[PBEsol] cotunnite (PbCl2) (Pnma): average volume per atom = 25.6 Å³ per atom; vs experimental value: volume = 25.91 Å³/atom (diffraction)
[B3LYP] Cu2MnIn (Fm-3m): average volume per atom = 16.0 Å³ per atom; vs experimental value: volume = 14.80 Å³/atom (diffraction)